Zr2ZnAl in Cmmm
functional: PBEsol
mean atomic volume: 18.3 Å3/atom

BiScO2S in P4mm
functional: r²SCAN+D3(BJ)
mean atomic volume: 17.5 Å3/atom

Cd5STe2Se2 in P1
functional: Stillinger-Weber (force field)
mean atomic volume: 29.4 Å3/atom

Mg3Nd in Fm-3m
functional: PBEsol+U
mean atomic volume: 26.5 Å3/atom
expt.: volume 25.23 Å³/atom (diffraction)